First-principles data

crystal & space group & case & functional & result & observed \\
\hline
SSeZr(010) surface & Pnma & 3.8 Å thick film & PBEsol & surface energy 0.58 J/m² & - \\
tellurium dioxide & P212121 & - & r2SCAN & lattice constant a 4.407 Å; lattice constant b 4.870 Å; lattice constant c 8.763 Å & a = 4.351, b = 4.898, c = 8.576 Å (diffraction, on the paper's own axes) \\